Calculated properties

Formula; Symmetry; Case; Theory; Volume per atom [Å³/atom]; experimental value
CuIrZn₄; I4/mmm; -; rev-vdW-DF2; 17; -
ilmenite SnMgO₃; -; -; DFT (PBEsol); 11; -
B₂AsN; P-4m2; at 8 GPa; B3PW91; 9; -
MgY3C; Pm-3m; -; DFT-LDA; 23; -
MoNbN; P4/nmm; -; optB88-vdW; 13; -
Al₃Cu₆Mo₂Ta; Cmmm; -; DFT (PBEsol); 13; -
VCo3; Pm-3m; -; HISS; 10; VCo3 (P6/mmm): volume 11.21 Å³/atom (diffraction)
Mg2Pd2Ga; Immm; -; r2SCAN meta-GGA; 17; -
WNbSbP; Imm2; -; PET-OMat-S (machine-learned potential); 18; -
MgZnS2; P3m1; -; r2SCAN meta-GGA; 21; -
ordered Sc₀.₂₅In₀.₅Al₀.₂₅N; Amm2; at 8 GPa; PET-MAD-S 1.6 (machine-learned potential); 13; -
VW₂Nb₂C₅; P3m1; -; rSCAN; 11; -
Ga₂SSe₂; Imm2; -; PET-OMat-S (machine-learned potential); 25; -
Cu₂Pt; I4/mmm; -; DFT-LDA; 12; -
MgCaCs₂F₆; Fm-3m; -; r2SCAN meta-GGA; 16; -
Zn₂MgS₃; P3m1; -; DFT (PBEsol); 20; -
MnVTa; Imma; -; DFT (PBEsol); 14; -
Zr₂TaSe₆; P-3m1; -; r2SCAN+D3(BJ); 24; -
PtAg3; Pm-3m; -; DFT-LDA; 16; -
zinc-blende BeTe; -; -2.25% uniaxial strain along [110]; PBEsol+D3(BJ)+SOC; 21; -
cubic CdS; F-43m; -; r2SCAN+D4; 25; volume 24.81 Å³/atom (diffraction)
AuZr; Cmcm; -; DFT (PBEsol); 20; -
KNa2AuO2; Pnnm; -; r2SCAN50+SOC; 17; volume 18.71 Å³/atom (diffraction)
YPdAg4; R3m; -; r2SCAN-L; 19; -
Sn₄P₅N₃; R3; -; PET-OMAD-S (machine-learned potential); 17; -
Nb₂Sr₂O₇; C2/m; -; DFT-LDA; 17; Nb2Sr2O7 (Cmc21): volume 13.58 Å³/atom (diffraction)
CaB₂Se₄; Cccm; -; DFT (PBEsol); 20; -
SnInCu₂Pd₂; I4mm; -; vdW-DF2; 19; -
Zr₂Te; P-3m1; -; DFT (PBEsol); 24; -
PbSnCaTe₃; Imm2; -; PET-OMAD-S (machine-learned potential); 32; -
Al₂SrBa₂AsP₃; Cm; -; HSE06 hybrid DFT; 27; -
ZrCaP₂O₈; P-3m1; -; HSE06 hybrid DFT; 13; -